First-principles data

HSE run on Ba3FeTa2O9 (P-3m1), +1.5% biaxial strain in the (0001) plane finished: computed band gap = 2.1 eV
GGA-PBEsol run on CrPt2Al (P4/mmm) finished: atomic volume = 14 Å³/atom
SevenNet-l3i5 (machine-learned potential) run on YSc5AlN7 (R3m) (remark: without LO-TO splitting) finished: ω_max(Γ) = 713 cm⁻¹
DD-PBE0 run on Cl (C2/m) finished: computed band gap = 4.6 eV
r²SCAN run on Ni2Mo2AgCu3 (P4mm) finished: atomic volume = 13 Å³/atom
DFT-LDA run on Cu3AgIn5 (I-4m2) finished: atomic volume = 19 Å³/atom
r²SCAN run on MnSb4Se7 (C2/m), spins parallel finished: total magnetic moment per atom = 0.4 μB per atom
DFT-LDA run on ordered FeIr2Ga0.5Al0.5 (P4/mmm) (remark: doubtful) finished: magnetocrystalline anisotropy energy E_MCA (positive favors an easy axis) = -0.020 meV atom⁻¹, MCA energy density (+ easy axis, − easy plane) = -0.251 MJ/m³
GGA-PBEsol run on ordered In0.5Ga0.5P0.75As0.25 (Pm) (remark: doubtful: the gap is so narrow that the bands may be inverted) finished: hole eff. mass (directional harmonic avg.) = 0.095 m₀
rSCAN run on gamma′-Ni3Al finished: density of electronic states g(E) within roughly 0.2 eV on either side of the Fermi level = 0.584 states/eV per atom, avg. Fermi velocity vF = 3.084 10⁵ m/s, spin polarization around the Fermi energy = -63.31 %, max. atomic spin moment ms = 0.351 Bohr magnetons; vs expt.: ordered moment = 0.075 μB (cubic Cu3Au type (L1_2), for Ni, magnetisation)
r²SCAN run on NbFeIr2 (P4/mmm) (remark: doubtful) finished: min. optical phonon freq. at Γ (imag. as negative) = 90.63 cm⁻¹
r²SCAN+D3(BJ) run on C4H12I4N2 (P-1), at 3 GPa finished: atomic volume = 12 Å³/atom; vs expt.: C4H12I4N2 (P-1) at ambient pressure: volume = 14.31 Å³/atom (85 K, diffraction)